crystal, symmetry, case, functional, remark, result, measured
ZnCo2Cr2O8, P21, -, PBE+U, -, lattice constant a 6.106 angstrom; unit cell dimension b 8.287 angstrom; unit-cell parameter c 6.524 angstrom; β (conventional cell) 117.5 deg, -
Ti3Te2Se, R32, -, optPBE-vdW, -, bulk elastic modulus 91 GPa, -
Cu4Zr2Te5S, Cm, "+4.5% (001) biaxial strain, out-of-plane dimension fixed", HSE06, -, mean nearest-neighbor separation 2.565 angstrom; minimum first-shell distance around S 2.280 angstrom; maximum first-shell bond length around sulfur 3.095 angstrom, -
CsPbSb, P63mc, -, r2SCAN0, "doubtful: the step to a band edge, which was taken from another method's bands, may not hold here", calculated direct band gap 1.230 eV, -
Hf3V2Se9Te, P3m1, -, r2SCAN+rVV10, -, magnetic moment per atom 0.15 μ_B/atom, -
Cd2Fe2Ge2N, C2/m, -, PBEsol, -, ΔEf 0.12 eV atom⁻¹, -
Li7Nb12N24, P-1, lattice parameters set to Li7Nb12O24 values, HSE06, -, calculated bandgap 0.00 eV, -
Ti5Ru3Ga2, P3m1, -, PBEsol, -, ΔEf -0.23 eV atom⁻¹, -
CoNiAgCu, Pmm2, -, rMS-RPBEl, -, DOS within ~0.2 eV of EF 0.689 states/eV per atom; average band velocity magnitude at EF 3.926 10⁵ m/s; spin polarisation near the Fermi level -53.84 %; maximum local spin moment 1.969 μB, -
FeCo2Ni, I-4m2, -, MEAM (force field), -, bulk elastic modulus 207 GPa, -
BaPbHf2O6, Pmm2, +6.75% [001]/[010] shear strain, vdW-DF-cx, -, average electron effective mass 0.94 m_e, -
Cr3Hf2Ta3C8, P2/m, "+4.5% strain along the [001] axis, no transverse cell relaxation", PBEsol, -, mean nearest-neighbor separation 2.159 angstrom; minimum first-shell distance around Ta 2.207 angstrom; maximum first-shell bond length around tantalum 2.248 angstrom, -
MnS2, P63mc, -, HSE06, -, magnetic moment per atom 1.00 μ_B/atom, -
ScGe2SbTe5, P3m1, under 2 GPa, LDA, -, hole effective mass (harmonic mean over directions) 0.110 m_e, -
rock-salt YN, Fm-3m, "ε_[001] = +0.75%, uniaxial", HSE06, -, D_calc 5.851 g cm⁻³; mean nearest-neighbor separation 2.437 angstrom; minimum first-shell distance around N 2.437 angstrom; maximum first-shell bond length around nitrogen 2.459 angstrom; avg. transverse strain εT -0.157 %, unstrained YN (Fm-3m): density = 5.887 g/cm³ (X-ray)
Mn2NiAl3, P4/mmm, -, PBEsol, -, vt (polycrystal) 3.901 km/s; elastic Debye temperature θD 558.5 K, -
Ag2O3, Fdd2, -, evGW@r2SCAN, -, calculated direct band gap 1.666 eV, -
Pd5Cu, P-62m, -, PBEsol, -, volume 14.2 Å3/atom, -
YInTi2O7, Imma, -, GW (G0W0 from HSE06), -, calculated direct band gap 3.250 eV, -
V4WCr3N4, Amm2, lattice parameters set to Nb4WCr3N4 values, PBEsol, -, DOS within ~0.4 eV of EF 0.747 states/eV per atom, -
TaAu3, Pmmn, -, OFR2, -, volume 17.0 Å3/atom, -
WCo4Cu, F-43m, -, EAM (force field), without LO-TO splitting, highest Γ-point phonon frequency 461 cm-1, -
hcp Ru, P63/mmc, "(0001) biaxial strain, ε = -1.6%", GFN1-xTB (tight binding), -, volume 13.7 Å3/atom, unstrained Ru (P63/mmc): volume = 13.55 Å³/atom (diffraction)
Ta5Rh, Cmmm, "ε_[100] = +1%, uniaxial", BEEF-vdW, -, DOS within ~0.2 eV of EF 0.767 states/eV per atom; E_strain 0.714 meV per atom; uniaxial stress σ (positive in tension) 1.453 GPa, -